Computed values

compound	symmetry	system	method	atomic volume [A^3/atom]	measured
FeSi	Pm-3m	at 9 GPa	DFT-PBEsol	9.9	-
ScTlTe3	Cmc21	-	HSE06+D3(BJ)	31.0	-
rhombohedral Ir4 P4 S1 Te3	R3	-	DFT-PBEsol	17.5	-
orthorhombic barium zincate (BaZnO₂)	Cmcm	-	r2SCAN+D3(BJ)	15.3	BaZnO2 (P3121): volume = 17.00 Å³/atom (diffraction)